Within PBE, unrelaxed, Mn2CrF6 in P42/mnm is found to have a mean altermagnetic band splitting calculated with PBE of 0.079 eV, a maximal altermagnetic spin-splitting energy at the GGA-PBE level of 0.20 eV and a highest magnetic moment on any atomic site at the PBE level of 4.11 μ_B.
OsSbS in P21/c was studied in r2SCAN, harmonic, where its r2SCAN frequency of the lowest optical mode at Γ (negative values denote imaginary frequencies) equals 110 cm-1, its r2SCAN frequency of the highest-lying Γ phonon before the LO-TO correction equals 430 cm-1, its lowest cell-doubling phonon frequency (r2SCAN, negative if imaginary) equals 71 cm-1, its frequency of the most unstable phonon mode from r2SCAN (negative, or 0 if all modes are stable) equals 0 cm-1, its maximum phonon frequency (r2SCAN) equals 430 cm-1 and its average phonon frequency ⟨ω⟩ calculated with r2SCAN equals 224 cm-1.
Ir4CaLiB4 in F222 was studied in r2SCAN, where its elastic shear modulus equals 56 GPa and its Young modulus equals 153 GPa.
gamma-Fe2SiO4 (element: Fe) was studied in PBEsol+U+V, where its mean linear-response U equals 6.96 eV, its average metal–ligand intersite Hubbard V from linear response equals 0.72 eV and its d character of the VBM (PBEsol+U+V) equals 19 %.
YBC in Cmcm was studied in rev-vdW-DF2, where its computed E_g equals 0.00 eV.
Co7Ge in P-6m2 was studied in r2SCAN, where its largest atomic magnetic moment equals 1.94 μ_B, its μ_0M equals 1.57 T, its Fermi-level spin polarization magnitude equals 67 % and its energy gain of the FM state over the most stable alternative spin configuration equals 113.8 meV per magnetic atom.
ZnSmPO in R-3m was studied in r2SCAN (remark: 4f moments left out), where its magnetic moment equals 0.00 μ_B/atom.
Ir4Os2Hf2B in I4/mmm was studied in r2SCAN, where its magnetic moment equals 0.00 μ_B/atom.
TaKSe3 in Cmc21 was studied in r2SCAN+rVV10, where its mean atomic volume equals 27.3 Å³/atom.
Yb4GdO5 in I4/mmm was studied in r2SCAN, where its mean atomic volume equals 13.8 Å³/atom.
Within r2SCAN, PtOs2Re2 in P63/mmc is found to have an elastic shear modulus of 197 GPa and a Young modulus of 504 GPa.
PtCr6W in Pm-3 was studied in r2SCAN, where its computed E_g equals 0.00 eV.
Cs2TeOF4 in Cmcm was studied in r2SCAN, where its mean atomic volume equals 21.9 Å³/atom. Experiment gives it a volume of 21.96 Å³/atom (diffraction).
HgTl4Se3 in Ibam was studied in HSE06, where its computed smallest direct band-gap energy E_g,dir equals 0.79 eV.
Within r2SCAN, NaBrF6 in R-3 is found to have a mass density of 3.10 g cm⁻³ and an atomization energy per atom of 2.46 eV per atom.
Al2SrC2 in Pnma was studied in r2SCAN, where its ΔH_f equals -0.14 eV per atom.